DFT results

According to DFT (PBEsol), GeTe (P63/mmc) has a bulk modulus of 51 GPa. In the lab, GeTe (rhombohedral, R3m) shows a bulk modulus of 38.7 GPa (ceramic, 300 K, derived from ultrasonic sound velocities).

According to CHGNet 0.3.0 (machine-learned potential), HgY (Pm-3m) (same cell size and shape as YZn) has a bulk modulus of 131 GPa.